CsLuNb6Cl18 (P-31c): theory against experiment

Volume: calculated: DFT (r2SCAN) 24.95 Å³/atom | expt.: 24.14 Å³/atom (diffraction)